In experiments on unstrained YN (Fm-3m), the band gap is 1.5 eV. B1 YN (+1.6% biaxial strain in the (110) plane, other dimensions held) was studied in revM06, where its calculated energy band gap equals 2.73 eV.

HfSn4Se10 (P-3m1) (-4.5% uniaxial strain along [1-100]) was studied in sX-LDA, where its calculated energy band gap equals 0.32 eV.

Within PBEsol, Co6BPb2 (P-62m) is found to have a calculated energy band gap of 0.00 eV.

In3ScSr2O8 (R-3m) was studied in HSE06, where its calculated energy band gap equals 3.55 eV.

MnGeO3 (R32) was studied in PBEsol (remark: not the ground state), where its calculated energy band gap equals 0.00 eV.

C10H9N3 (P-1) (at 2 GPa) was studied in DD-RSH-CAM, where its calculated energy band gap equals 4.85 eV.

Experimentally, PtCo (phase not stated) has a band gap of 0 eV (metallic, no gap). Within PBEsol+DMFT, PtCo (P4/nmm) is found to have a calculated energy band gap of 0.00 eV.

Within r²SCAN+rVV10, ScICl (P1) (+1.5% biaxial strain in the (001) plane) is found to have a calculated energy band gap of 0.00 eV.

Hg2Sn2SeTe3 (P3m1) was studied in rev-vdW-DF2, where its calculated energy band gap equals 0.00 eV.

Within DD-RSH-CAM, Al2In3PSb4 (Cm) (+1.5% shear strain between [010] and [001]) is found to have a calculated energy band gap of 0.78 eV.

Within r2SCAN, YScAsSb (R3m) is found to have a calculated energy band gap of 0.00 eV.

InLuCl6 (C2/c) was studied in rev-vdW-DF2, where its calculated energy band gap equals 3.48 eV.

Experiment gives Sr2NiTeO6 (C2/m) a band gap of 3.71 eV (powder, 298 K, diffuse reflectance). Within LDA+U, Sr2NiTeO6 (I4/m) (remark: not the ground state) is found to have a calculated energy band gap of 2.14 eV.

Within HSE06+D3(BJ), C7H11NO5 (P-1) (-1% uniaxial strain along [010]) is found to have a calculated energy band gap of 3.89 eV.

Within PBEsol+DMFT, MnFe (Cmmm) is found to have a calculated energy band gap of 0.00 eV.

Within HSE06, Zr2TiC2 (Immm) (+3% biaxial strain in the (001) plane) is found to have a calculated energy band gap of 0.00 eV.

Measurements on In2Ge2O7 (C2/m) find a band gap of 4.43 eV. Within PBE0-1/3, monoclinic In2Ge2O7 is found to have a calculated energy band gap of 5.47 eV.

Within HSEsol, IrRuSc4 (I422) (at 4 GPa) is found to have a calculated energy band gap of 0.00 eV.

Within HSE06, Y4SbTe3S (Cm) is found to have a calculated energy band gap of 0.00 eV.

Within LAK, Ca2MgNi4Al3 (P-4m2) is found to have a calculated energy band gap of 0.00 eV.

In2Se (Fmm2) was studied in HSE06, where its calculated energy band gap equals 0.00 eV.

KSbI4 (C2/m) was studied in DD-RSH-CAM, where its calculated energy band gap equals 2.57 eV.

cubic perovskite TlNiF3 (Pm-3m) was studied in LDA (remark: not the ground state), where its calculated energy band gap equals 0.00 eV.

Within r²SCAN+D3(BJ), Mo3Se4Te2 (P3m1) (at 3 GPa) is found to have a calculated energy band gap of 0.66 eV.